When selenium monosulfide (SeS) in P1 is calculated with r²SCAN+D3(BJ) (remark: doubtful: it relaxed to a cell whose proportions differ from the given one's by over 8%), the V/N is 26.0 Å^3/atom.

When Ba₂GaTaO₆ in Fm3̄m is calculated with PBEsol, the V/N is 12.9 Å^3/atom.

We ran vdW-DF on Sr₂Co₆AlGa₃ in P6̄m2 and found that its magnetic moment per atom is 0.34 Bohr magnetons per atom.

We ran r2SCAN on rock salt calcium oxide in Fm3̄m (+1.8% [110]/[001] shear strain) and found that its frequency of the lowest Γ-point optical mode (negative values denote imaginary frequencies) is 282.6 cm⁻¹, its average ε∞ is 3.523 and its zero-frequency electronic refractive index (directional average) is 1.877. In experiments on unstrained CaO (Fm-3m), the electronic permittivity is 3.28 (square of refractive index) and the refractive index is 1.838 (free lime in clinker).

We ran rVV10 on nitrogen (N) in P6₃/mmc (external pressure of 1.5 GPa) (remark: without LO-TO splitting) and found that its highest Γ-point phonon frequency is 2420 cm⁻¹. Measurements on N2 (Pa-3) at ambient pressure find a highest zone-centre phonon of 2328 cm⁻¹ (Raman).

We ran HSE06 on Sb4AlNAs4 in I-4 (-0.5% uniaxial strain along [110]) (remark: doubtful) and found that its theoretical direct band gap is 0.552 eV.

We ran HSE06 on Ga₃Al₃N₂Sb₄ in P3m1 and found that its theoretical E_gap is 0.00 eV.

We ran PET-OMAD-S (machine-learned potential) on TaWSi₂C₄ in P3m1 and found that its bulk modulus K is 220 GPa.

We ran LDA on MoPAs in Cmc21 (-2.25% biaxial strain in the (001) plane) and found that its theoretical E_gap is 0.00 eV.

When Ti₃RuAl₃Sn₂ in P6̄2m is calculated with LDA, the average DOS within approximately ±0.2 eV of the Fermi level is 0.763 states/eV per atom.

We ran HSE06+D3(BJ) on InS in Fm-3m (remark: doubtful: it includes the strain energy of another functional's geometry) and found that its ΔEf is -0.53 eV/atom. When InS (Pnnm) is measured, the formation enthalpy is -140.6 kJ/mol (298 K).

When Ta₂Mn in I4/mmm is calculated with AM05, the average DOS within approximately ±0.2 eV of the Fermi level is 0.396 states/eV per atom and the mean carrier speed at the Fermi energy is 6.111 10⁵ m/s.

When lanthanum copper oxysulfide (LaCuOS) in P4/nmm is calculated with PBE0, the theoretical E_gap is 3.66 eV. In experiments on LaCuOS (P4/nmm), the band gap is 3.1 eV.

When CaTlSeCl in R3m (on the lattice of CaTlSeBr) is calculated with HISS, the theoretical E_gap is 3.37 eV.

We ran PBEsol on BeCu₂ in I4/mmm and found that its frequency of the lowest Γ-point optical mode (negative values denote imaginary frequencies) is 188.5 cm⁻¹, its ρph(300 K) in the ab plane is 3.762 μΩ cm, its e-ph resistivity at room temperature (I ∥ c) is 5.203 μΩ cm, its λep is 0.260 and its mean free path of electrons at room temperature is 18.11 nm.

We ran PBEsol on cubic cadmium fluoride and found that its ν (Hill average) is 0.368, its polycrystalline longitudinal elastic wave velocity vl is 4.857 km/s, its S-wave velocity of the polycrystalline material is 2.218 km/s and its θD from elastic constants is 315.9 K. In the lab, CdF2 (Fm-3m) shows a Poisson's ratio of 0.36 (fluorite, 295 K, Hill average of single-crystal constants, ultrasonic pulse), a longitudinal speed of sound of 4.829 km/s (fluorite, 295 K, Hill average of single-crystal constants, ultrasonic pulse), a transverse speed of sound of 2.26 km/s (fluorite, 295 K, Hill average of single-crystal constants, ultrasonic pulse) and a Debye temperature of 321.9 K (fluorite, 295 K, from elastic constants, Hill average of single-crystal constants, ultrasonic pulse).

When L12 MnNi₃ in Pm3̄m (+1% axial strain in the [110] direction) is calculated with HSE12s (remark: doubtful: the cell isn't fully relaxed), the magnetic moment per atom is 1.85 Bohr magnetons per atom. In experiments on unstrained MnNi3 (Pm-3m), the saturation moment per atom is 1.015 μB (ordered, annealed 3 weeks at 470 C, extrapolated to infinite field and 0 K, specific magnetization).

When Al₄PAsSb₂ in P4̄m2 is calculated with PBEsol, the frequency of the lowest Γ-point optical mode (negative values denote imaginary frequencies) is 58.31 cm⁻¹.

We ran r2SCAN on Ag₄S₃O₃ in P1 (biaxially strained by +2% in the (100) plane, cell otherwise fixed) (remark: without LO-TO splitting) and found that its highest Γ-point phonon frequency is 512 cm⁻¹.

We ran PET-OMat-S (machine-learned potential) on Zr₃V₂CN₄ in P3m1 and found that its bulk modulus K is 242 GPa.

When niobium (Nb) in Fddd (biaxial ε∥ = -0.75%, (010) plane) is calculated with LDA, the theoretical E_gap is 0.00 eV. In experiments on unstrained Nb (Im-3m), the band gap is 0 eV (a metal, no gap).

We ran MACE-MPA-0 (machine-learned potential) on InGa5B2Sb8 in R3m and found that its ΔEf is 0.11 eV/atom.

We ran HSE06 on ilmenite-type manganese metastannate (remark: not the ground state) and found that its highest spin moment of any atom is 4.409 μ_B.

When AlIn₃Si₂S₂ in C2 is calculated with LDA, the electron effective mass m* is 0.08 m0.

We ran r2SCAN on HfSiC2 in P63mc and found that its ΔEf is -0.21 eV/atom.

We ran HSE06 on YTiAg4 in Cmmm and found that its theoretical E_gap is 0.00 eV.

We ran PBEsol on ScAl₅N₆ in P3m1 and found that its static relative permittivity is 9.8.

We ran LDA on alpha-titanium aluminum carbide 312 and found that its V/N is 12.2 Å^3/atom.

When SiGe3S8 in I-42m is calculated with rVV10, the directional harmonic mean hole mass ⟨1/mh*⟩⁻¹ is 1.180 m0, the Hill shear modulus is 17.95 GPa, the polycrystalline Young's modulus (Hill) is 46.01 GPa, the max. Γ phonon freq. (computed cell) is 545.1 cm⁻¹, the mixing enthalpy with respect to P42/nmc GeS₂ and P42/nmc SiS₂ is -0.137 meV per atom and the ν (Hill average) is 0.282.

We ran HSE06+D3(BJ) on 2H-vanadium ditelluride and found that its frequency of the lowest Γ-point optical mode (negative values denote imaginary frequencies) is 28.49 cm⁻¹.

When zinc sulfide (ZnS) in P3m1 (+3.6% [0001]/[11̄00] shear strain) is calculated with r2SCAN, the static relative permittivity is 8.5. Experimentally, unstrained ZnS (zincblende, F-43m) has a static permittivity of 7.9 (at 400 MHz).

When Y₂In₂BN₅ in R3̄m is calculated with HISS, the electron effective mass m* is 0.24 m0.